Computed values

## trigonal ScInYN<sub>3</sub> (P-3m1, #164), -0.75% equibiaxial strain in (0001)
GGA-PBE results
a-axis lattice constant: 3.322 Å
unit-cell parameter c: 16.25 Å
D<sub>calc</sub>: 6.216 g cm⁻³
average nearest-neighbor distance: 2.336 Å
d<sub>min</sub>(In–first shell): 2.353 Å
longest In–neighbour distance in the first coordination sphere: 2.354 Å

## orthorhombic TiNbSi<sub>4</sub> (F222, #22)
GGA-PBEsol results
a-axis lattice constant: 4.777 Å
unit-cell parameter b: 8.244 Å
unit-cell parameter c: 8.584 Å
D<sub>calc</sub>: 4.973 g cm⁻³
average nearest-neighbor distance: 2.535 Å
d<sub>min</sub>(Ti–first shell): 2.561 Å

## trigonal ordered AlTe<sub>0.25</sub>Se<sub>0.25</sub>S<sub>0.5</sub> (P3m1, #156), +0.75% uniaxial deformation along [1-100]
PBE+D3(BJ) results
a-axis lattice constant: 3.744 Å
unit-cell parameter c: 16.12 Å
D<sub>calc</sub>: 3.229 g cm⁻³
average nearest-neighbor distance: 2.440 Å
d<sub>min</sub>(S–first shell): 2.366 Å
longest S–neighbour distance in the first coordination sphere: 2.374 Å

## cubic Rb<sub>4</sub>VS<sub>4</sub> (P-43m, #215)
GGA-PBE results
a-axis lattice constant: 6.707 Å
D<sub>calc</sub>: 2.868 g cm⁻³
average nearest-neighbor distance: 2.733 Å
d<sub>min</sub>(V–first shell): 2.249 Å
longest V–neighbour distance in the first coordination sphere: 2.249 Å

## tetragonal ordered Zr<sub>0.25</sub>Ti<sub>0.75</sub>O<sub>2</sub> (P-4m2, #115), -1.2% equibiaxial strain in (110)
r²SCAN results
a-axis lattice constant: 3.846 Å
unit-cell parameter c: 9.775 Å
D<sub>calc</sub>: 4.168 g cm⁻³
average nearest-neighbor distance: 1.965 Å
d<sub>min</sub>(Ti–first shell): 1.953 Å
longest Ti–neighbour distance in the first coordination sphere: 1.983 Å

## Ba2CeZrO6 (P4/mmm), -1.2% uniaxial strain along [110]
GGA-PBEsol results
a-axis lattice constant: 6.069 Å
unit-cell parameter c: 4.309 Å
D<sub>calc</sub>: 6.300 g cm⁻³
average nearest-neighbor distance: 2.289 Å
d<sub>min</sub>(Ba–first shell): 3.030 Å
longest Ba–neighbour distance in the first coordination sphere: 3.053 Å

## rhombohedral Tl<sub>3</sub>MnF<sub>6</sub> (R-3, #148)
PBE+U results
a-axis lattice constant: 10.73 Å
unit-cell parameter c: 12.34 Å

## GeBiSbS4 (R3m), -1% biaxial strain in the (0001) plane
rev-vdW-DF2 results
a-axis lattice constant: 3.873 Å
unit-cell parameter c: 38.13 Å
D<sub>calc</sub>: 5.347 g cm⁻³
average nearest-neighbor distance: 2.684 Å
d<sub>min</sub>(Bi–first shell): 2.745 Å
longest Bi–neighbour distance in the first coordination sphere: 2.922 Å

## moschelite (HgI) (I4/mmm, #139), at a pressure of 1 GPa
r2SCAN+D3(BJ) results
a-axis lattice constant: 4.811 Å
unit-cell parameter c: 11.75 Å
D<sub>calc</sub>: 8.001 g cm⁻³
average nearest-neighbor distance: 2.700 Å
d<sub>min</sub>(Hg–first shell): 2.622 Å
longest Hg–neighbour distance in the first coordination sphere: 2.779 Å
experiment: HgI (moschelite, I4/mmm) at ambient pressure: a = 4.92, c = 11.6 Å; HgI (tetragonal, I4/mmm) at ambient pressure: density 7.7 g/cm³

## rhombohedral ordered Si<sub>3.5</sub>Ge<sub>1.5</sub>C<sub>2</sub> (R3m, #160), -1.5% equibiaxial strain in (0001)
GGA-PBE results
a-axis lattice constant: 3.256 Å
unit-cell parameter c: 63.52 Å
D<sub>calc</sub>: 3.951 g cm⁻³
average nearest-neighbor distance: 2.008 Å
d<sub>min</sub>(Ge–first shell): 2.313 Å
longest Ge–neighbour distance in the first coordination sphere: 2.425 Å

## monoclinic AgBi<sub>2</sub>S<sub>3</sub>Br (P2<sub>1</sub>/m, #11), -2.4% uniaxial deformation along [100]
GGA-PBEsol results
a-axis lattice constant: 7.521 Å
unit-cell parameter b: 4.010 Å
unit-cell parameter c: 10.95 Å
D<sub>calc</sub>: 7.205 g cm⁻³
average nearest-neighbor distance: 2.729 Å
d<sub>min</sub>(Bi–first shell): 2.600 Å

## orthorhombic InGa<sub>2</sub>P<sub>3</sub> (Cmc2<sub>1</sub>, #36), +1% uniaxial deformation along [100]
GGA-PBE results
a-axis lattice constant: 4.017 Å
unit-cell parameter b: 20.70 Å
unit-cell parameter c: 6.556 Å
D<sub>calc</sub>: 4.231 g cm⁻³
average nearest-neighbor distance: 2.414 Å
d<sub>min</sub>(Ga–first shell): 2.377 Å

## orthorhombic CoFe (Cmm2, #35)
GGA-PBEsol results
a-axis lattice constant: 2.784 Å
unit-cell parameter b: 3.960 Å
unit-cell parameter c: 11.82 Å
D<sub>calc</sub>: 8.774 g cm⁻³
average nearest-neighbor distance: 2.407 Å
d<sub>min</sub>(Co–first shell): 2.400 Å
experiment: CoFe (phase not stated): density 8031 kg/m³

## YLuAl2O6 (I-42m), at 5 GPa
GGA-PBE results
a-axis lattice constant: 5.173 Å
unit-cell parameter c: 7.389 Å
D<sub>calc</sub>: 6.949 g cm⁻³
average nearest-neighbor distance: 1.953 Å
d<sub>min</sub>(Al–first shell): 1.847 Å
longest Al–neighbour distance in the first coordination sphere: 1.888 Å

## GeBiSbTe4 (R-3m), -1% uniaxial strain along [1-100]
rVV10 results
a-axis lattice constant: 4.371 Å
unit-cell parameter c: 83.68 Å
D<sub>calc</sub>: 6.544 g cm⁻³
average nearest-neighbor distance: 3.063 Å
d<sub>min</sub>(Te–first shell): 3.049 Å
longest Te–neighbour distance in the first coordination sphere: 3.314 Å

## CuCr2S2Te2 (Cm)
GGA-PBEsol results
a-axis lattice constant: 12.58 Å
unit-cell parameter b: 7.266 Å
unit-cell parameter c: 7.368 Å
D<sub>calc</sub>: 5.870 g cm⁻³
average nearest-neighbor distance: 2.354 Å
conventional unit cell angle β: 125.1 degrees

## tetragonal ordered Sn<sub>0.25</sub>Si<sub>0.25</sub>Ge<sub>0.5</sub> (P-4m2, #115)
GGA-PBEsol results
a-axis lattice constant: 4.110 Å
unit-cell parameter c: 5.851 Å
D<sub>calc</sub>: 4.906 g cm⁻³
average nearest-neighbor distance: 2.485 Å

## orthorhombic HfTaTi<sub>2</sub>O<sub>8</sub> (Pmmm, #47), -0.5% equibiaxial strain in (001)
r²SCAN results
a-axis lattice constant: 3.061 Å
unit-cell parameter b: 6.595 Å
unit-cell parameter c: 6.718 Å
D<sub>calc</sub>: 7.142 g cm⁻³
average nearest-neighbor distance: 1.992 Å
d<sub>min</sub>(Ti–first shell): 1.963 Å

## trigonal In<sub>2</sub>GaSbAs<sub>2</sub> (P3m1, #156)
GGA-PBEsol results
a-axis lattice constant: 4.309 Å
unit-cell parameter c: 10.63 Å
D<sub>calc</sub>: 5.546 g cm⁻³
average nearest-neighbor distance: 2.615 Å
d<sub>min</sub>(As–first shell): 2.582 Å
longest As–neighbour distance in the first coordination sphere: 2.647 Å

## hexagonal Ho<sub>3</sub>Co<sub>8</sub>Sn<sub>4</sub> (P6<sub>3</sub>mc, #186)
GGA-PBE results
a-axis lattice constant: 8.881 Å
unit-cell parameter c: 7.422 Å

## orthorhombic ordered Hf<sub>0.25</sub>Ti<sub>0.75</sub>Si (Pmmm, #47), -1% equibiaxial strain in (010)
GGA-PBEsol results
a-axis lattice constant: 3.624 Å
unit-cell parameter b: 4.320 Å
unit-cell parameter c: 7.532 Å
D<sub>calc</sub>: 6.117 g cm⁻³
average nearest-neighbor distance: 2.594 Å
d<sub>min</sub>(Hf–first shell): 2.666 Å

## orthorhombic ordered Ta<sub>0.5</sub>Nb<sub>0.5</sub>P (Pmm2, #25), -1% uniaxial deformation along [010]
GGA-PBEsol results
a-axis lattice constant: 3.327 Å
unit-cell parameter b: 3.283 Å
unit-cell parameter c: 11.31 Å
D<sub>calc</sub>: 9.026 g cm⁻³
average nearest-neighbor distance: 2.512 Å
d<sub>min</sub>(Nb–first shell): 2.509 Å

## tetragonal GeBiInS<sub>4</sub> (I-4m2, #119), at a pressure of 2 GPa
GGA-PBE results
a-axis lattice constant: 5.502 Å
unit-cell parameter c: 10.68 Å
D<sub>calc</sub>: 5.390 g cm⁻³
average nearest-neighbor distance: 2.597 Å
mean radius of the first coordination shell around the sulfur site: 2.714 Å

## tetragonal Cu<sub>2</sub>PbGeS<sub>4</sub> (I-4, #82), +1.2% equibiaxial strain in (001)
r²SCAN results
a-axis lattice constant: 5.600 Å
unit-cell parameter c: 11.17 Å
D<sub>calc</sub>: 5.073 g cm⁻³
average nearest-neighbor distance: 2.357 Å
d<sub>min</sub>(Cu–first shell): 2.318 Å
longest Cu–neighbour distance in the first coordination sphere: 2.387 Å

## HfPtS2Te2, sheet
GGA-PBEsol results
a-axis lattice constant: 3.734 Å
unit-cell parameter b: 6.121 Å
average nearest-neighbor distance: 2.514 Å
thickness between the outermost atoms: 3.339 Å

## trigonal SrAl<sub>2</sub>Si<sub>2</sub> (P-3m1, #164), -3% equibiaxial strain in (0001)
GGA-PBE results
a-axis lattice constant: 4.081 Å
unit-cell parameter c: 7.553 Å
D<sub>calc</sub>: 3.015 g cm⁻³
average nearest-neighbor distance: 2.615 Å
d<sub>min</sub>(Sr–first shell): 3.147 Å
longest Sr–neighbour distance in the first coordination sphere: 3.147 Å
experiment: unstrained SrAl2Si2 (P-3m1): a = 4.183, c = 7.41 Å (single crystal, 90 K, single-crystal diffraction)

## monoclinic MgMnSe<sub>2</sub> (Cm, #8)
GGA-PBE results
a-axis lattice constant: 15.49 Å
unit-cell parameter b: 4.233 Å
unit-cell parameter c: 9.981 Å
D<sub>calc</sub>: 3.735 g cm⁻³
average nearest-neighbor distance: 2.562 Å
conventional unit cell angle β: 104.9 degrees

## orthorhombic Sr<sub>2</sub>ScNbO<sub>6</sub> (Amm2, #38), -1.5% equibiaxial strain in (010)
GGA-PBEsol results
a-axis lattice constant: 7.943 Å
unit-cell parameter b: 5.781 Å
unit-cell parameter c: 5.661 Å
D<sub>calc</sub>: 5.226 g cm⁻³
average nearest-neighbor distance: 2.086 Å
d<sub>min</sub>(O–first shell): 1.908 Å

## tetragonal TbCoGa<sub>5</sub> (P4/mmm, #123)
GGA-PBE results
a-axis lattice constant: 4.236 Å
unit-cell parameter c: 6.800 Å
D<sub>calc</sub>: 7.708 g cm⁻³
average nearest-neighbor distance: 2.626 Å
d<sub>min</sub>(Co–first shell): 2.482 Å
longest Co–neighbour distance in the first coordination sphere: 2.482 Å
experiment: a = 4.217, c = 6.809 Å (HoCoGa5 type)

## monoclinic Hf<sub>2</sub>TiGeSi<sub>4</sub> (Pm, #6), +1.2% uniaxial deformation along [010]
GGA-PBE results
a-axis lattice constant: 5.284 Å
unit-cell parameter b: 3.638 Å
unit-cell parameter c: 7.055 Å
D<sub>calc</sub>: 7.222 g cm⁻³
average nearest-neighbor distance: 2.516 Å
d<sub>min</sub>(Hf–first shell): 2.706 Å

## orthorhombic Cs<sub>2</sub>PbCdBr<sub>6</sub> (Pmm2, #25), -1.2% uniaxial deformation along [010]
LDA results
a-axis lattice constant: 5.626 Å
unit-cell parameter b: 10.88 Å
unit-cell parameter c: 5.690 Å
D<sub>calc</sub>: 5.077 g cm⁻³
average nearest-neighbor distance: 2.931 Å
d<sub>min</sub>(Pb–first shell): 2.824 Å

## orthorhombic Cs<sub>6</sub>Cl<sub>5</sub>Br (Cmmm, #65)
GGA-PBEsol results
a-axis lattice constant: 8.196 Å
unit-cell parameter b: 24.59 Å
unit-cell parameter c: 4.097 Å
D<sub>calc</sub>: 4.242 g cm⁻³
average nearest-neighbor distance: 3.532 Å